[revTPSS] NbO6Pb2Zr in P4mm, at 7.5 GPa: N(E) within ~0.2 eV of EF = 0.391 states/eV per atom
[DFT (PBEsol)] Cd3PSb in Pmm2, -1% biaxial strain in the (001) plane: longest Cd–X distance (X = first-shell neighbor) = 3.549 Å, strain along the (001) plane normal = 1.066 %
[DFT (PBEsol)] KS3Ta in Pm-3m: mean atomic volume = 22 Å^3/atom
[DFT (PBE)] Sc2Te3, two-dimensional crystal, -2% uniaxial strain along a shortest lattice vector: hole effective mass (harmonic mean over directions) = 0.164 m_0, elastic strain energy = 2.501 meV/atom, in-plane uniaxial stress (+ tensile, − compressive) = -1.321 N/m
[r2SCAN meta-GGA] CGe2Si2Sn in P3m1, at 10 GPa: mean atomic volume = 18 Å^3/atom
[DFT (PBE)] GaSb: HV (empirical estimate) = 4.382 GPa, vL (polycrystal) = 3.989 km/s, S-wave velocity of the polycrystalline material = 2.340 km/s, θD from elastic constants = 248.6 K [experimental value: Knoop hardness 4.41 GPa, longitudinal speed of sound 4.26 km/s (298 K), transverse speed of sound 2.52 km/s, Debye temperature 266 K (zincblende, 300 K)]
[DFT-LDA] FeO in Fm-3m: N(E) within ~0.2 eV of EF = 0.841 states/eV per atom, average electron speed at the Fermi level = 2.859 10⁵ m/s, DOS spin polarization near EF = -58.21 %, largest atomic spin magnetic moment = 3.487 Bohr magnetons [experimental value: ordered moment 4.03 μB (for Fe, for the composition Fe₀.₉₉O, at 8 K, by neutron diffraction, on a powder)]
[DFT (PBEsol)] AsN2Zr2 in I4/mmm, at 2 GPa: mean atomic volume = 16 Å^3/atom